Calculated properties

## Sc₆Sb₅Te (P4/mmm, tetragonal), spin-orbit: if heavy
the Boltzmann equation for a metal (on r2SCAN's electron-phonon coupling, with PBEsol's spin-orbit correction) results
phonon-limited resistivity at 300 K in r2SCAN, with any correction for spin-orbit coupling: 27.19 μΩ cm
phonon-limited resistivity at 300 K along the best direction: 27.09 μΩ cm
ratio of the highest to the lowest resistivity by direction: 1.01
mean free path of electrons at 300 K in r2SCAN, with any correction for spin-orbit coupling: 14.0 nm
Drude lifetime of the electrons at 300 K in r2SCAN, with any correction for spin-orbit coupling: 22.6 fs
resistivity at 300 K of a square wire 8 nm wide in r2SCAN, with any correction for spin-orbit coupling: 53.8 μΩ cm

## scandium indium oxide ScInO₃ (P6₃cm, hexagonal)
AMSET without the carriers' screening of phonons (r2SCAN's bands fitted to HSE06's, with spin-orbit coupling) results
mobility of electrons at 900 K by AMSET: 8 cm²/(V s)
peak power factor with electrons at 900 K by AMSET: 2.3 μW/(cm K²)
Seebeck coefficient with 10¹⁹ electrons per cm³ at 900 K by AMSET: -311 μV/K
peak figure of merit with electrons at 900 K for an assumed lattice: 0.18
mobility of electrons at 900 K by AMSET along the second-best axis: 9 cm²/(V s)
rate at which polar phonons scatter electrons in the pure crystal at 900 K: 435.7 per ps

## AgCuHgSiTe₄ (I-4, tetragonal)
Boltzmann equation in r2SCAN results
share of the lattice thermal conductivity that is tunnelling between modes at 300 K by the Boltzmann equation in r2SCAN: 6.45 %
ratio of the best direction's lattice thermal conductivity to the worst's at 300 K by the Boltzmann equation in r2SCAN: 1.00
lattice thermal conductivity in its worst direction at 300 K by the Boltzmann equation in r2SCAN: 1.27 W/(m K)
mean width of the phonons, as a share of their frequency, at 300 K by the Boltzmann equation in r2SCAN: 4.45 %
mean lattice thermal conductivity at 300 K by the Boltzmann equation in r2SCAN: 1.27 W/(m K)

## neodymium dioxymonocyanamide (P-3m1, trigonal)
r2SCAN meta-GGA results
formation energy: -2.3 eV per atom

## strontium zirconate (Pnma, orthorhombic)
Boltzmann equation in r2SCAN results
share of the lattice thermal conductivity that is tunnelling between modes at 300 K by the Boltzmann equation in r2SCAN: 15.52 %
ratio of the lattice thermal conductivity in r2SCAN at 300 K in the best direction to that in the worst: 1.06
lattice thermal conductivity in r2SCAN at 300 K in the worst direction: 3.67 W/(m K)
mean width of the phonons, as a share of their frequency, in r2SCAN at 300 K: 3.2 %
mean lattice thermal conductivity at 300 K by the Boltzmann equation in r2SCAN: 3.76 W/(m K)
experimental value: thermal conductivity 0.0226 W/(cm K) (ceramic, 298.2 K, 88% dense)

## bismuth magnesium indium nitride BiMg₂InN₄ (Pmn2₁, orthorhombic)
Boltzmann equation in the hybrid HSE06 results
share of the lattice thermal conductivity that is tunnelling between modes at 300 K by the Boltzmann equation in HSE06: 0.26 %
ratio of the best direction's lattice thermal conductivity to the worst's at 300 K by the Boltzmann equation in HSE06: 1.69
lattice thermal conductivity in HSE06 at 300 K in the worst direction: 34.7 W/(m K)
mean width of the phonons, as a share of their frequency, at 300 K by the Boltzmann equation in HSE06: 0.42 %
mean lattice thermal conductivity at 300 K by the Boltzmann equation in HSE06: 44.91 W/(m K)

## zirconium diselenide (P-3m1, trigonal)
r2SCAN+rVV10 results
lattice thermal conductivity along a at 300 K by the Boltzmann equation in r2SCAN: 10.99 W/(m K)
lattice thermal conductivity along b at 300 K by the Boltzmann equation in r2SCAN: 10.99 W/(m K)
lattice thermal conductivity along c at 300 K by the Boltzmann equation in r2SCAN: 2.21 W/(m K)
free path beyond which half of the heat is carried at 300 K by the Boltzmann equation in r2SCAN: 52.7 nm
mean lattice thermal conductivity with one isotope of each element at 300 K by the Boltzmann equation in r2SCAN: 8.20 W/(m K)
share of the heat-carrying phonons' scattering that is by four-phonon collisions at 300 K by the Boltzmann equation in r2SCAN: 7.0 %

## intermetallic LiCd₆ (P4/mmm, tetragonal)
r2SCAN meta-GGA results
volume: 22 Å³ per atom

## barium copper sulfide BaCu₂S₂ (I4₁/amd, tetragonal)
r2SCAN meta-GGA results
volume: 25 Å³ per atom
experimental value: BaCu2S2 (Pnma): volume 19.67 Å³/atom (diffraction)

## indium disilicate (P2₁/c, monoclinic)
HSE06 hybrid DFT results
computed least direct gap: 4.75 eV
computed band gap with spin-orbit coupling: 4.66 eV

## RuTa₂O₇F (Cmmm, orthorhombic)
r2SCAN meta-GGA results
free path beyond which half of the heat is carried at 300 K by the Boltzmann equation in r2SCAN: 27.7 nm
share of the heat-carrying phonons' scattering that is by four-phonon collisions at 300 K by the Boltzmann equation in r2SCAN: 8.0 %

## potassium indium selenide KInSe₂ (I-42d, tetragonal)
HSE06 hybrid DFT results
computed least direct gap: 2.26 eV
computed band gap with spin-orbit coupling: 2.22 eV
experimental value: KInSe2 (C2/c): optical gap 2.71 eV (at an unstated temperature, from a Tauc plot of absorption, on a film)

## Bi₂O₂(C₄O₄) (C2/m, monoclinic)
rev-vdW-DF2 results
density: 5.96 g/cm³
energy above competing phases: 290 meV/atom

## Na3Sr3Cd (Imm2)
r2SCAN meta-GGA results
root-mean-square Fermi velocity: 5.22 10⁵ m/s
plasma frequency along a: 3.17 eV
plasma frequency along b: 3.95 eV
plasma frequency along c: 3.53 eV

## trirutile Cr₂WO₆, temperature: 300, grain: 50
Boltzmann equation in r2SCAN results
remark: without scattering by spins
mean lattice thermal conductivity at 300 K by the Boltzmann equation in r2SCAN: 23.87 W/(m K)
lattice thermal conductivity in its worst direction at 300 K by the Boltzmann equation in r2SCAN: 23.59 W/(m K)
ratio of the best direction's lattice thermal conductivity to the worst's at 300 K by the Boltzmann equation in r2SCAN: 1.04
mean lattice thermal conductivity in grains of 50 nm at 300 K by the Boltzmann equation in r2SCAN: 8.99 W/(m K)

## Ti₂ZnN MAX phase, (0001) facet
r2SCAN meta-GGA results
surface energy: 2.0 J/m²

## Ag₂CdGeS₄ (Pna2₁, orthorhombic)
Boltzmann equation in r2SCAN results
share of the lattice thermal conductivity that is tunnelling between modes at 300 K by the Boltzmann equation in r2SCAN: 31.67 %
ratio of the best direction's lattice thermal conductivity to the worst's at 300 K by the Boltzmann equation in r2SCAN: 1.18
lattice thermal conductivity in its worst direction at 300 K by the Boltzmann equation in r2SCAN: 0.45 W/(m K)
mean width of the phonons, as a share of their frequency, at 300 K by the Boltzmann equation in r2SCAN: 5.51 %
mean lattice thermal conductivity at 300 K by the Boltzmann equation in r2SCAN: 0.49 W/(m K)

## Hf3ZnSi3 (C2/m)
Meep, on r2SCAN results
wire-grid extinction ratio at 365 nm: 36.7 dB
wire-grid transmittance at 365 nm: 64 %

## scandium titanium nitride ScTiN₂ (R-3m, rhombohedral)
r2SCAN meta-GGA results
density: 4.87 g/cm³
energy above competing phases: -1 meV/atom
cohesive energy: 6.64 eV/atom

## FeGe (C2/m)
r2SCAN meta-GGA results
bulk modulus: 110 GPa
experimental value: FeGe (cubic B20, P213): bulk modulus 135 GPa (230 K, high-pressure synchrotron powder diffraction)

## ThSbSe (P4/nmm, tetragonal)
phonons alone in r2SCAN, at 300 K results
mean free path of electrons at 300 K in r2SCAN: 8.9 nm

## Ag₂ZnGeTe₄ (I-4, tetragonal)
AMSET without the carriers' screening of phonons (r2SCAN's bands fitted to HSE06's, with spin-orbit coupling) results
Seebeck coefficient with 10¹⁹ electrons per cm³ at 600 K by AMSET: -241 μV/K
rate at which polar phonons scatter electrons in the pure crystal at 600 K: 28.0 per ps
share of polar phonons in the pure crystal's scattering of electrons at 600 K: 83 %

## SnGe (F-43m)
r2SCAN meta-GGA results
shear modulus: 36 GPa
Young's modulus: 88 GPa

## Hg₄Te₃S (P-43m, cubic), temperature: 300
Boltzmann equation in r2SCAN results
mean width of the phonons, as a share of their frequency, at 300 K by the Boltzmann equation in r2SCAN: 21.47 %